First-principles data

MS1 predicts that La2AgIn3 (space group P3m1, #156) (at 3 GPa) has a mean atomic volume of 26.1 Å3/atom. DFT-PBEsol gives CuGaSeTe (space group I212121) (+2.4% biaxial strain in the (100) plane) a mean atomic volume of 24.5 Å3/atom. r2SCAN-L gives RuPtNiAl3 (space group P4mm, #99) a mean atomic volume of 13.2 Å3/atom. BEEF-vdW gives LiAgAl2Se4 (space group I-42m, #121) a mean atomic volume of 24.6 Å3/atom. DFT-PBEsol predicts that Ba4Sr6PdPt (space group C2/m, #12) (remark: doubtful: it relaxed to a cell whose proportions differ from the given one's by over 8%) has a mean atomic volume of 47.2 Å3/atom. PET-OMat-S (machine-learned potential) gives Ca6ZrSe2S6 (space group Fm-3m) a mean atomic volume of 25.4 Å3/atom. PET-OMat-S (machine-learned potential) gives indium phosphide (space group P63/mmc, #194) a mean atomic volume of 21.6 Å3/atom. As measured, InP (F-43m) has a volume of 25.41 Å³/atom (diffraction). DFT-PBEsol gives Ag2CuBiO4 (space group P1, #1) a mean atomic volume of 14.6 Å3/atom. r2SCAN+D3(BJ) gives 1T-silicon ditelluride (-2% uniaxial strain along [11-20]) a mean atomic volume of 27.6 Å3/atom. r2SCAN+SOC predicts that Be2Zn2TeSe3 (space group Pm, #6) (+1% biaxial strain in the (100) plane) has a mean atomic volume of 21.6 Å3/atom. vdW-DF-cx predicts that PtZnSi (space group F-43m) has a mean atomic volume of 16.4 Å3/atom. DFT-PBEsol gives HfMoNi2Ge4 (space group P4mm) a mean atomic volume of 14.7 Å3/atom. DFT-PBEsol gives Zr2Co (space group I4/mcm, #140) a mean atomic volume of 17.6 Å3/atom. Experiment gives Zr2Co (I4/mcm) a volume of 18.62 Å³/atom (diffraction). WC gives Ba3Y (space group P4/mmm) (remark: doubtful: it relaxed to a cell whose proportions differ from the given one's by over 8%) a mean atomic volume of 45.1 Å3/atom. PET-MAD-S 1.6 (machine-learned potential) gives BaSrCaMoO6 (space group F-43m, #216) a mean atomic volume of 14.4 Å3/atom. DFT-PBEsol gives Sc3TaN4 (space group Cmmm) a mean atomic volume of 10.8 Å3/atom. MS-B86bl gives Mg3Co4Si4 (space group I-43m) a mean atomic volume of 14.7 Å3/atom. hybrid DFT (HSE06) gives ZrSc2Pt3Pd3In3 (space group Imm2) (+2% biaxial strain in the (100) plane) a mean atomic volume of 18.0 Å3/atom. DFT-PBEsol predicts that C40 NbSi2 (space group P6422) has a mean atomic volume of 14.4 Å3/atom. Experiment gives it a volume of 14.60 Å³/atom (diffraction). hybrid DFT (HSE06) predicts that KRhSe2 (space group R3m) (-1.5% biaxial strain in the (0001) plane) has a mean atomic volume of 22.5 Å3/atom. DFT (r2SCAN) predicts that LaIn2BiTe4 (space group P2/m) (+3.6% biaxial strain in the (001) plane) has a mean atomic volume of 36.9 Å3/atom. DFT-PBEsol gives ScInAlN3 (space group P3m1, #156) (-1.5% uniaxial strain along [1-100]) a mean atomic volume of 10.6 Å3/atom. r2SCAN+D4 gives MgZnTe2 (space group P-4m2) (-0.75% biaxial strain in the (001) plane) a mean atomic volume of 30.5 Å3/atom. hybrid DFT (HSE06) predicts that V3Re5 (space group P4/mmm, #123) has a mean atomic volume of 13.9 Å3/atom. DFT-PBEsol predicts that TaNbAgNi (space group P4mm) has a mean atomic volume of 15.7 Å3/atom. MACE-MPA-0 (machine-learned potential) gives Zr2As (space group P4/nmm, #129) a mean atomic volume of 19.3 Å3/atom. r2SCAN+rVV10 predicts that PbMg3SeTe3 (space group Pmm2, #25) has a mean atomic volume of 34.6 Å3/atom. hybrid DFT (HSE06) predicts that Mg2Y2AgAu3 (space group I4mm, #107) has a mean atomic volume of 20.8 Å3/atom. hybrid DFT (HSE06) predicts that Sc2TaNbO8 (space group P-1, #2) has a mean atomic volume of 11.8 Å3/atom. r2SCAN+D3(BJ) gives PdSe2Br2Cl4 (space group P-1) (at 6 GPa) a mean atomic volume of 22.4 Å3/atom. hybrid DFT (HSE06) predicts that scandium monogermanide (space group Cmcm, #63) (-0.8% biaxial strain in the (001) plane) has a mean atomic volume of 18.8 Å3/atom. hybrid DFT (HSE06) gives Be2CdS2Se (space group Cmc21, #36) a mean atomic volume of 18.2 Å3/atom.